Simulation summary

NiIn₄ in Ccce, orthorhombic; PBE (remark: doubtful: it includes the strain energy of another functional's geometry); ΔEf 0.02 eV per atom
Ga₆TeSe₅ in Cm, monoclinic; PBE+D3(BJ); ΔEf -0.51 eV per atom
ScGaAl2N4 in P4mm, (110) surface, 6.4 Å film; PBE; EA 3.27 eV
KRbSr₂Cl₆ in Cmmm, orthorhombic; r2SCAN (remark: doubtful: the cell and its end members may not have kept one structure); enthalpy of mixing ΔH_mix from the P4/mbm end members RbSrCl₃ and KSrCl₃ 0.576 meV per atom
BaNb₂V₂O₁₁ in R3̄m, rhombohedral, neutral Liᵢ center, periodic cell with 32 atoms; LDA+U (remark: doubtful); net spin magnetization integrated over the cell 0.236 Bohr magnetons; maximum local spin moment 0.076 Bohr magnetons
Cd₂ZnS₂Se in I4̄m2, tetragonal, (100) surface, 4.1 Å slab; TPSS; calculated band-gap energy 2.16 eV
MgCdZr₂Ni₄In₂ in Amm2, orthorhombic; LDA (remark: doubtful: it includes the strain energy of another functional's geometry); ΔEf -0.27 eV per atom
ScTaInC in P-6m2, Pb substituting for In (next to 6 In and 6 Sc), 25% Pb; LDA (VWN); density of states N(E) averaged over approximately EF ± 0.4 eV 0.349 states/eV per atom
AlPO₄ (aluminium orthophosphate) in P2₁, monoclinic, (001) surface, 13.5 Å slab; PBE; E_vac − E_VBM 7.83 eV
TiNiSi₄ in R3̄m, rhombohedral; PET-OMat-S (machine-learned potential); volume 14.8 Å3/atom
rock-salt titanium(III) nitride in Fm3̄m, cubic, C_N center, substituted fraction x = 1/16; PET-MAD-S 1.6 (machine-learned potential); substitution energy 1.58 eV
Hf₂TiN₃ in R32, rhombohedral; SevenNet-0 (machine-learned potential); ΔEf -1.52 eV per atom
Hf₃Ge₂ in P4/mbm, tetragonal, neutral Bᵢ center, 30-atom simulation cell, Hf-rich chemical potentials; r2SCAN (remark: doubtful: it includes the strain energy of another functional's geometry); defect formation energy -0.17 eV
GaAlO₃ in Pmn2₁, orthorhombic, (100) surface, 6.1 Å slab; PBE (remark: doubtful: it includes the strain energy of another functional's geometry); surface energy σ 0.87 J/m^2
W₂MoS₃Se₃ in Cm, monoclinic; PBE (remark: doubtful); CBM effective mass 0.56 m₀
NaCl-type stannous selenide; PET-MAD-S 1.6 (machine-learned potential); volume 27.4 Å3/atom; vs lab value: volume = 27.27 Å³/atom (diffraction)